Simulation summary

With GGA-PBEsol, we obtain for Li2GeO3 (Cmc21) an atomic volume of 11 Å3/atom. Measurements on it find a volume of 10.66 Å³/atom (diffraction).
With GGA-PBEsol, we obtain for orthorhombic Pt2FeRe (No. 47) (remark: not the ground state; doubtful: it includes the strain energy of another functional's geometry) an E_f of -0.1 eV per atom.